First-principles data

DFT-r2SCAN predicts that RaZn2P2 (P-3m1) has an electronic part of the relative permittivity at the r²SCAN level of 10.67.
a calculation of effective masses (r2SCAN on HSE06+D3's structure, without spin-orbit coupling) predicts that Sc2Se3 (C2/m) has a hole effective mass in the lightest direction of 0.35 m_e, a maximum eigenvalue of the hole effective-mass tensor of 0.56 m_e, a separation ΔE between the top valence band and the next lower band at the hole band edge of 0.03 eV, a minimum energy separation to the next conduction band for states near the CBM of 0.66 eV, a minimum VB1–VB2 splitting over states near the VBM of 0.00 eV and a direction-averaged effective mass of electrons or holes, whichever is heavier (r2SCAN) of 0.46 m_e.
DFT-PBEsol gives CuZnGe (F$\bar{4}$3m) (wavelength: 633, thickness: 10) a CIELAB a* − b* of 13.
DFT-r2SCAN predicts that Cs$_2$CaF$_4$ (I4/mmm) has an electronic part of the relative permittivity at the r²SCAN level of 2.24.
DD-r2SCANH with spin-orbit coupling predicts that AlGeS$_3$ (R$\bar{3}$) has a calculated energy band gap of 3.16 eV.
a learned potential, quasi-harmonic to first order, on a structure that the potential relaxed and DFT didn't gives Li4Pd7Ge6 (Im-3m) a linear thermal expansion coefficient α$_c$ at 300 K calculated with a machine learning interatomic potential of 12.1 ppm/K.
DFT-HSE06 gives Na4SrSb2 (R-3m) a calculated energy band gap of 1.33 eV.
r2SCAN, for the best-conducting or the mean polarisation predicts that Sn$_2$As$_{12}$P$_7$ (P$\bar{3}$) (wavelength: 633, thickness: 10) (remark: above a zero of ε1 at 0.77 eV that is too damped to count) has an energy of the first plasmon for the polarisation of highest conductivity or averaged over polarisations of 18.82 eV.
DFT-r2SCAN predicts that TiOF (P4/mmm) has a volume per atom of 10.7 Å^3/atom.
DFT-r2SCAN predicts that LiAlBr4 (P21/m) has a volume per atom of 30.4 Å^3/atom.
PBEsol, harmonic predicts that Pt$_3$In$_2$Ga (P6/mmm) has a PBEsol frequency of the lowest zone-center optical mode (imaginary given as negative) of -73 cm^-1, a highest zone-centre vibrational frequency in PBEsol neglecting LO–TO splitting of 221 cm^-1, a PBEsol frequency of the softest cell-doubling mode (negative values denote imaginary modes) of -71 cm^-1, a GGA-PBEsol frequency of the leading phonon instability (negative, 0 if absent) of -73 cm^-1 and a maximum phonon frequency (PBEsol) of 241 cm^-1.
DFT-r2SCAN predicts that CsOs$_2$B$_2$ (I4/mmm) has an E$_f$ of 0.03 eV atom⁻¹.
DFT-HSE06 gives DySI (Pmmn) (remark: 4f levels left out) a calculated energy band gap of 3.55 eV.
DFT-PBEsol gives La$_5$Mg (Cmmm) an E$_f$ of 0.00 eV atom⁻¹.
DFT-r2SCAN gives PbV$_2$O$_6$ (P$\bar{3}$) a calculated energy band gap of 1.88 eV. In experiments on PbV2O6 (Pnma), the band gap is 2.6 eV.
PBEsol, from the optical spectrum predicts that CaMg6B2 (P3m1) (wavelength: 800, thickness: 10) has a conduction-electron plasma energy of 4.69 eV.